compound  space group  system  functional  calculated lowest direct band-gap energy E_dir [eV]  observed
rutile MgF2  P42/mnm  -  DFT (PBE)  6.834  optical gap = 11.8 eV (single crystal, approximate one-photon absorption edge)
Pb3SnTe4  P4/mmm, No. 123  (001) plane strained biaxially by +2.4%, remaining dimensions unchanged  AM05  0.454  -
KScO2  R-3m  -3% uniaxial strain along [1-100]  mBJ  5.624  -
HfO5W  Pmn21, No. 31  10 GPa  PBE0@PBE  3.136  -
Li3TaO4  Pmn21  +1% uniaxial strain along [001], other dimensions held  hybrid DFT (HSE06)  7.199  unstrained Li3TaO4 (alloy, Fm-3m): smallest direct gap = 4.95 eV (diffuse reflectance)
Zr3Ge3N8  R3  +2% biaxial strain in the (0001) plane  HSE06@PBE  3.279  -
MoSe2  -  two-dimensional (2D) nanosheet, constrained to the MoS2 lattice  HSE06@PBE  2.477  -
GeWO5  I4mm  -  DFT (PBEsol)  2.268  -
AlGa3P4  Cm, No. 8  -  HSE06@PBE  2.606  -
GeSi5  Pmma, No. 51  -1.6% [010] uniaxial strain  GFN1-xTB (tight binding)  0.464  -
ZrCl4  C2/c  -  PBE+D3(BJ)  3.500  -
HfO6Sr2Zr  Amm2, No. 38  6 GPa  DFT (LDA)  3.684  -
SnGeO2  P4/nmm  -0.75% biaxial strain in the (001) plane  HSE06@PBE  2.721  -
CaFeH6Mg  F-43m, No. 216  +1.5% biaxial strain parallel to (110)  HSEsol  3.882  -
Na3ScF2I4  I4/mmm  -  MS2  3.233  -
Cd5Se2Te3  I-4m2, No. 119  4 GPa  PW91  0.599  -
AlGaO3  R3m, No. 160  (0001) plane strained biaxially by +2%, remaining dimensions unchanged  PBE+D4  2.240  AlGaO3 (alloy, R-3c): band gap = 6.45 eV (film, XPS energy-loss onset)
MgInAlO4  R3m  +0.8% biaxial strain in the (0001) plane  DFT (PBEsol)  2.724  -
HfO4Ti  Pmmm, No. 47  +0.75% [010] uniaxial strain  PBE0  4.188  -
GaAlAsSb  R3m  -  DFT (PBEsol)  0.414  -
Hf4Se10Zr  P-3m1, No. 164  -  r²SCAN+D3(BJ)  1.410  -
MoNa2O6Sn  R-3, No. 148  -  HSE06@PBE  4.353  -
MgN4Si2Zn  P21, No. 4  -4.5% [001] uniaxial strain, lateral dimensions fixed  HSE06@PBE  5.536  -
BiSb3Te6  Pm, No. 6  -  PBEsol0  0.782  BiSb3Te6 (alloy, R-3m): band gap = 0.17 eV (FTIR absorption edge)
smithsonite (CO3Zn)  -  (0001) plane strained biaxially by +1.6%, remaining dimensions unchanged  PBE0@PBE  7.495  -
4H-CSi  P63mc, No. 186  +2% [11-20] uniaxial strain  GW (G0W0 from PBE)  4.244  unstrained CSi (3C, F-43m): smallest direct gap = 6.0 eV (298 K)
H2KNaS2  Pm, No. 6  -1% biaxial strain parallel to (001)  HSE06@PBE  3.908  -
S7SeW4  Cm, No. 8  -  HSE06@PBE  1.955  -
zinc-blende GaN  F-43m, No. 216  -  B3LYP  3.252  band gap = 3.28 eV (zincblende, 0 K)
Ge2Sc2Se5  -  two-dimensional (2D) nanosheet, biaxial strain ε∥ = +1%  LDA (VWN)  0.787  -
HfO4Sn  Cmmm, No. 65  +0.8% biaxial strain parallel to (010)  GW (G0W0 from PBE)  3.853  -
KO6ScZr2  Pmm2, No. 25  -  DFT (r2SCAN)  4.387  -